DFT results

Compound; Symmetry; Case; Theory; Remark; Result; experiment
S5 Sn4; I4/m; -; r2SCAN; -; formation energy -0.39 eV per atom; -
Al1 V3 W2; P4/mmm; -; HSE06; doubtful: the average over energy may be far from the value at the Fermi level itself, and can even change the other way; density of states within about 0.4 eV of the Fermi level 0.526 states/eV per atom; -
VNbO4; P2/c; -; HSE06; -; "lattice constant a 4.643 Å; lattice constant b 5.574 Å; lattice constant c 5.016 Å"; -
Si2 Ta1 Ti2(101) surface; P4/mbm; 9.0 Å film; MS1; -; density of states within about 0.2 eV of the Fermi level 0.641 states/eV per atom; -
trirutile WV2O6(100) surface; -; 7.0 Å film; PBEsol; -; work function 5.26 eV; -
Al4 Cu3 La2 Zn1; P-4m2; neutral Zn-on-Cu antisite defect (4-fold site), 30-atom cell, from the pure elements; PBEsol; -; formation energy -0.27 eV; -
Hf2Pt9Bi; P4/mmm; neutral Pt vacancy (site 3 of 4), 24-atom cell; HISS; -; density of states within about 0.4 eV of the Fermi level 0.263 states/eV per atom; -
thortveitite-type scandium disilicate; -; Ru-for-Si substitution, 1 in 8; PBEsol; -; substitution energy 7.47 eV; -
Al1 In2 N2 P1(010) surface; Imm2; 7.5 Å film; LDA; doubtful: it includes the strain energy of another functional's geometry; surface energy 0.64 J/m²; -
Ba3 Ge4 In2(110) surface; C2/m; 8.4 Å film; HSE06; -; electron affinity 2.59 eV; -
Ag1 Rh2 Sc3(110) surface; P4/mmm; 6.8 Å film; r²SCAN+D3(BJ)-ATM; -; work function 3.82 eV; -
Zr5Fe4Rh; P4/mmm; (110) surface, 8.9 Å film; PBEsol; -; work function 4.15 eV; -
CoCrS2Br2; P21/m; -; HSE03; -; largest spin moment on one atom 3.093 μB; -
Fe2 Ge1; -; (110) slab, about 11 Å thick, with Mn for the outermost Fe; r2SCAN; -; magnetic moment 1.97 μB per atom; -
MgCdZnSe3; P3m1; neutral Zn vacancy, 54-atom cell, from the pure elements; rev-vdW-DF2; doubtful: it includes the strain energy of another functional's geometry; formation energy 3.22 eV; -
Mo1 S4 Se2 Te2 W3; P3m1; neutral Se-on-S antisite defect (site 3 of 4), 48-atom cell; rVV10; -; calculated gap between filled and empty levels 0.000 eV; -
As4 Au1 Ca2 Pd3; P-4m2; neutral As monovacancy (site 3 of 3), 40-atom cell; HSE06; -; density of states within about 0.4 eV of the Fermi level 0.346 states/eV per atom; -
MgBeZn2Te4; P3m1; Al substituting for Zn (site 1 of 2), 1 in 8; HSE06; doubtful; "net spin moment of the cell 0.000 μB; largest spin moment on one atom 0.000 μB"; -
β-molybdenum disilicide; P6222; Gd-for-Mo substitution, 1 in 9; PBEsol+SOC; doubtful; "net spin moment of the cell 7.083 μB; largest spin moment on one atom 6.737 μB; largest orbital moment on one atom, in size 0.003 μB"; -
Hg1 Mg1 Se4 Zn2; Cm; -; HSE06; -; "calculated widest gap near the Fermi level 1.701 eV; calculated gap between filled and empty levels 1.701 eV"; -
Ge2 N8 Si3 Sn1; Imm2; neutral N monovacancy (next to 1 Ge and 3 Si), 28-atom cell, from the pure elements; r2SCAN; -; formation energy 4.40 eV; -
In4Au3SnBi; P3m1; Pb substituting for In (site 2 of 4), 1 in 16; r²SCAN+SOC; -; density of states within about 0.4 eV of the Fermi level 0.339 states/eV per atom; -
Zr4Ta2C5; C2/m; -; r2SCAN; -; "lattice constant a 5.708 Å; lattice constant b 9.755 Å; lattice constant c 5.693 Å; density 8.829 g/cm³; mean distance to the nearest neighbour 2.228 Å; β of the conventional cell 111.0 °"; -
GaS; C2/m; -; LDA; -; calculated smallest direct gap 1.673 eV; GaS (P63/mmc): smallest direct gap 2.79 eV (powder, diffuse reflectance)
As2 Au1 In1; C2/m; neutral In-on-As antisite defect, 36-atom cell, from the pure elements; HSE06; doubtful: it includes the strain energy of another functional's geometry; formation energy 0.59 eV; -
C1 La5 Se4; I4; Te-for-Se substitution, 1 in 12; v2-sregTM; -; density of states within about 0.4 eV of the Fermi level 0.476 states/eV per atom; -
CuGaOS; P21/c; (001) surface, 5.9 Å film; LDA; -; electron affinity 3.95 eV; -
MoPt2Cu; P4/mmm; (110) surface, 5.8 Å film; HISS; doubtful: it includes the strain energy of another functional's geometry; surface energy 2.55 J/m²; -
Al3 Ga1 In1 Sb5; Cm; -; r2SCAN; -; "lattice constant a 22.94 Å; lattice constant b 4.415 Å; lattice constant c 6.250 Å; density 4.767 g/cm³; mean distance to the nearest neighbour 2.683 Å; β of the conventional cell 105.8 °"; -
rock salt lithium fluoride; -; neutral Li monovacancy, 32-atom cell; PBEsol+D3(BJ); -; "net spin moment of the cell 0.999 μB; largest spin moment on one atom 0.072 μB"; -
Ir2 V1 Zn1(110) surface; P4/mmm; 9.9 Å film; OFR2; -; work function 4.96 eV; -
Sr2Ir3PtGa4; P-4m2; neutral Pt interstitial, 30-atom cell; TM; -; density of states within about 0.4 eV of the Fermi level 0.379 states/eV per atom; -